Calculated properties

When NaPF6 (Fm-3m) is measured, the volume is 13.79 Å³/atom (diffraction). With r²SCAN, we obtain for sodium hexafluorophosphate (P312, No. 149) a V/N of 12 Å^3/atom.
Calculations on U3AsP3 (Cc) with r²SCAN yield a V/N of 21 Å^3/atom.